Computed values

According to r2SCAN meta-GGA, B2 cobalt monoaluminide (+2% axial strain along [001] at fixed cross-section) has a density of states within about 0.2 eV of the Fermi energy of 0.372 states/eV per atom, an unscreened plasma energy averaged over polarisation directions of 3.772 eV, an in-plane Drude plasma frequency of 3.710 eV, an intraband plasma energy for polarisation parallel to the c axis of 3.894 eV, a directionally averaged resistivity–mean free path product of 19.50 10⁻¹⁶ Ω m² and a basal-plane ρλ of 21.09 10⁻¹⁶ Ω m².
At the WC level, Cu (copper) ((001) biaxial strain, ε = -0.8%) shows a density of states within about 0.2 eV of the Fermi energy of 0.297 states/eV per atom, a ⟨v$_{F}$⟩ of 10.90 10⁵ m/s, an unscreened plasma energy averaged over polarisation directions of 9.132 eV, an in-plane Drude plasma frequency of 9.128 eV, an intraband plasma energy for polarisation parallel to the c axis of 9.140 eV and a directionally averaged resistivity–mean free path product of 6.479 10⁻¹⁶ Ω m². When unstrained Cu (Fm-3m) is measured, the plasma energy is 9.3 eV (bulk, Drude parameter), the plasma energy is 9.3 eV (optical constants) and the plasma energy is 8.8 eV (Drude fit to optical data).
According to DFT (PBEsol), C15 HfW2 in Fd-3m has a density of states within about 0.2 eV of the Fermi energy of 0.415 states/eV per atom, an unscreened plasma energy averaged over polarisation directions of 4.738 eV and a directionally averaged resistivity–mean free path product of 14.58 10⁻¹⁶ Ω m².
According to revPBE, HfNbSi in #156 has a density of states within about 0.2 eV of the Fermi energy of 0.611 states/eV per atom and a ⟨v$_{F}$⟩ of 4.498 10⁵ m/s.
According to DFT-LDA, RuIr in P-6m2 has a density of states within about 0.2 eV of the Fermi energy of 0.882 states/eV per atom and a ⟨v$_{F}$⟩ of 5.448 10⁵ m/s.
At the r2SCAN meta-GGA level, beta-brass (CuZn) ((111) biaxial strain, ε = -2%) shows a density of states within about 0.2 eV of the Fermi energy of 0.229 states/eV per atom, a ⟨v$_{F}$⟩ of 13.57 10⁵ m/s, an unscreened plasma energy averaged over polarisation directions of 9.994 eV, an in-plane Drude plasma frequency of 10.02 eV, an intraband plasma energy for polarisation parallel to the c axis of 9.951 eV and a directionally averaged resistivity–mean free path product of 7.001 10⁻¹⁶ Ω m².
At the DFT (PBEsol) level, Nb$_{2}$TaC$_{3}$ in #164 (lattice fixed to that of Hf$_{2}$TaC$_{3}$) shows a density of states within about 0.2 eV of the Fermi energy of 0.346 states/eV per atom, an unscreened plasma energy averaged over polarisation directions of 6.707 eV, an in-plane Drude plasma frequency of 6.740 eV, an intraband plasma energy for polarisation parallel to the c axis of 6.640 eV, a directionally averaged resistivity–mean free path product of 8.308 10⁻¹⁶ Ω m² and a basal-plane ρλ of 8.237 10⁻¹⁶ Ω m².
According to DFT-LDA, B2 AuZn ((001) biaxial strain, ε = +1.6%) has a density of states within about 0.2 eV of the Fermi energy of 0.231 states/eV per atom and a ⟨v$_{F}$⟩ of 14.85 10⁵ m/s.
At the DFT (PBE) level, VWCO in R3m shows a density of states within about 0.2 eV of the Fermi energy of 0.461 states/eV per atom and a ⟨v$_{F}$⟩ of 4.195 10⁵ m/s.
At the DFT (PBEsol) level, Hf$_{2}$Ge in #140 shows a density of states within about 0.2 eV of the Fermi energy of 0.391 states/eV per atom, an unscreened plasma energy averaged over polarisation directions of 3.814 eV, an in-plane Drude plasma frequency of 2.919 eV, an intraband plasma energy for polarisation parallel to the c axis of 5.158 eV, a directionally averaged resistivity–mean free path product of 17.66 10⁻¹⁶ Ω m² and a basal-plane ρλ of 27.34 10⁻¹⁶ Ω m².
According to DFT (PBEsol), bcc elemental rubidium has a density of states within about 0.2 eV of the Fermi energy of 0.892 states/eV per atom, a ⟨v$_{F}$⟩ of 7.307 10⁵ m/s, an unscreened plasma energy averaged over polarisation directions of 3.801 eV and a directionally averaged resistivity–mean free path product of 24.87 10⁻¹⁶ Ω m². Measurements on it find a plasma energy of 3.65 eV (from optical plasma edge, core polarisation neglected).
According to DFT (PBEsol), IrCu in #123 has a density of states within about 0.2 eV of the Fermi energy of 1.495 states/eV per atom, a ⟨v$_{F}$⟩ of 3.457 10⁵ m/s, an arithmetic mean of the Voigt and Reuss shear moduli of 81.54 GPa, a VRH Young's modulus of 221.4 GPa, a single-crystal elastic constant C11 of 404.8 GPa and a single-crystal elastic constant C12 of 206.3 GPa.
According to DFT-LDA, L12 Au$_{3}$Ag (remark: doubtful) has a density of states within about 0.2 eV of the Fermi energy of 0.326 states/eV per atom.
At the r2SCAN meta-GGA level, PtBi (platinum monobismuthide) in #194 (lattice fixed to that of PtSn) shows a density of states within about 0.2 eV of the Fermi energy of 0.404 states/eV per atom.
At the WC level, PdSiGe in I-4m2 shows a density of states within about 0.2 eV of the Fermi energy of 0.519 states/eV per atom and a ⟨v$_{F}$⟩ of 7.396 10⁵ m/s.
At the r2SCAN meta-GGA level, TiVMoC2 in R3m shows a density of states within about 0.2 eV of the Fermi energy of 0.386 states/eV per atom, an arithmetic mean of the Voigt and Reuss shear moduli of 144.5 GPa, a VRH Young's modulus of 362.0 GPa, a single-crystal elastic constant C11 of 467.7 GPa, a single-crystal elastic constant C12 of 105.7 GPa and a single-crystal elastic constant C13 of 147.0 GPa.